DFT results

ZrTiTe4, 2D form by GGA-PBE → density of states within about 0.4 eV of the Fermi level 0.400 states/eV per atom
FeCoPtNi (P4mm), (110) surface, 5.5 Å film by DFT-LDA → spin polarisation near the Fermi level -63.18 %
rhombohedral GeBi2Te4 (R-3m) by DFT-LDA (remark: doubtful: it includes the strain energy of another functional's geometry) → formation energy -0.18 eV per atom; vs lab value: formation enthalpy -149.8 kJ/mol (powder, 298 K, EMF of concentration cells)
orthorhombic Ag2Se (P2_12_12_1), (100)-oriented surface, 9.0 Å thick by TPSS → computed band gap 1.06 eV; vs lab value: bulk Ag2Se (P212121): band gap 0.07 eV (approximate)
Sc2AlN3 (Cmc21), (100) surface, 16.0 Å film by TPSS (remark: doubtful: it includes the strain energy of another functional's geometry) → surface energy 1.45 J/m²
CdSnSb2, film with its surfaces parallel to the (11-20) planes, film thickness ~7 Å, plane indexed on the ordered lattice, As replacing the outermost Sb atoms by GGA-PBE (remark: doubtful: the k-mesh, or the interpolation on it, may be too coarse) → density of states within about 0.2 eV of the Fermi level 0.483 states/eV per atom
FeB-type ZrSi by GGA-PBE → density of states within about 0.4 eV of the Fermi level 0.320 states/eV per atom
hexagonal MoN (P6_3/mmc), Bi_{Mo} defect (site 2 of 2), substitution level 1/16 by GGA-PBE → substitution energy 5.27 eV
ScGaAl2N4 (Pm), Zn substituting for Ga, 1 in 4 by GGA-PBEsol (remark: doubtful: the cell isn't fully relaxed) → net spin moment of the cell 1 μB, largest spin moment on one atom 0.154 μB
rhombohedral Sc2ZnGeO6 (R3), F_{O} defect (4-fold site), F doping level: 16.7% by GGA-PBE → computed widest gap near the Fermi level 1.779 eV, computed gap between filled and empty levels 0.000 eV
trigonal SiSn (P3m1) by GGA-PBEsol → formation energy 0.12 eV per atom
MoGe2, film with its surfaces parallel to the (001) planes, thickness of about 8 Å, with substitution of the outermost Ge by As by r2SCAN meta-GGA → computed band gap 0.00 eV
Sn3S5Se (P3m1) by LDA (VWN) → computed widest gap near the Fermi level 0.630 eV, computed gap between filled and empty levels 0.630 eV
trigonal In4TeSeS2 (P3m1), Sb_{S} defect (site 2 of 2), substitution level 1/8 by r²SCAN+D4 (remark: doubtful: the moment doesn't fit the electron count, so bands are partly filled on this k-mesh) → net spin moment of the cell 0.777 μB, largest spin moment on one atom 0.114 μB
ZnRh2O4 spinel by HSE06@PBE → computed band gap 2.65 eV; vs lab value: band gap 2.1 eV (normal spinel, approximate value, ligand-field gap)
Co3NiPd4 (R-3m) by GGA-PBEsol → computed band gap 0.00 eV
rhombohedral Hf2AuAl3 (R-3m), Zr_{Hf} defect, Zr doping level: 25% by GGA-PBEsol → density of states within about 0.4 eV of the Fermi level 0.634 states/eV per atom
orthorhombic Ge2SiC (Pmm2) by r2SCAN meta-GGA (remark: doubtful: the cell's symmetry or starting geometry may have kept it from a lower structure) → density of states within about 0.4 eV of the Fermi level 0.206 states/eV per atom
hexagonal PaPt3 (P6_3/mmc), (0001)-oriented surface, 10.1 Å thick by GGA-PBEsol → surface energy 1.54 J/m²
rhombohedral SbAs (R3m) by PET-OMat-S (machine-learned potential) → highest zone-centre vibration of the computed cell 205.5 cm⁻¹
CdZnS2 (R3m), (11-20) surface, 8.0 Å film by GGA-PBE → mean distance to the nearest neighbour 2.361 Å, distance between the film's outermost nuclei 6.660 Å, shortest distance between two atoms 2.283 Å
rhombohedral RbBe2BO3F2 (R32), neutral V_{F} defect, 36-atom supercell by r2SCAN meta-GGA → net spin moment of the cell 1 μB, largest spin moment on one atom 0.055 μB
NaCl-type LiH by HSE03 → computed smallest direct gap 3.779 eV
tetragonal Mg2SnSiN4 (I-4), neutral V_{Sn} defect, 32-atom simulation cell, with respect to the elemental phases by PW91 (remark: doubtful: it includes the strain energy of another functional's geometry) → formation energy 6.66 eV
NbMoN2 (P63/mmc), (11-20) surface, 4.3 Å film by GGA-PBE → mean distance to the nearest neighbour 2.067 Å, distance between the film's outermost nuclei 2.777 Å, shortest distance between two atoms 2.019 Å
Cu2Sb-type MnAlGe, (100)-oriented surface, 7.7 Å thick by DFT-LDA → density of states within about 0.2 eV of the Fermi level 0.618 states/eV per atom, spin polarisation near the Fermi level -11.58 %, largest spin moment on one atom 3.083 μB
triclinic In4AsPO10 (P1), neutral V_{In} defect (site 4 of 4), 32-atom supercell by r²SCAN+D4 → net spin moment of the cell 1 μB, largest spin moment on one atom 0.092 μB
orthorhombic AgInCuSn (Pmn2_1), (100)-oriented surface, 4.1 Å thick by DFT-LDA (remark: doubtful: it includes the strain energy of another functional's geometry) → surface energy 0.89 J/m²
molysite (FeCl3) (R-3) by DFT-LDA (remark: not the ground state; doubtful: the gap is so narrow that the bands may be crossed or inverted) → computed band gap 0.09 eV
tetragonal YScIn2N4 (P4/mmm), neutral V_{N} defect (next to 2 In and 4 Y), 32-atom simulation cell, with respect to the elemental phases by GGA-PBEsol → formation energy 2.26 eV
monoclinic PdTaNbS6 (Cm), neutral Ta_{i} defect, 27-atom simulation cell, with respect to the elemental phases by PET-OMAD-S (machine-learned potential) (remark: doubtful: it includes the strain energy of another functional's geometry) → formation energy -0.83 eV
Ba2Ag2PBi (P-6m2), (11-20) surface, 4.7 Å film by GGA-PBEsol → electron affinity 2.79 eV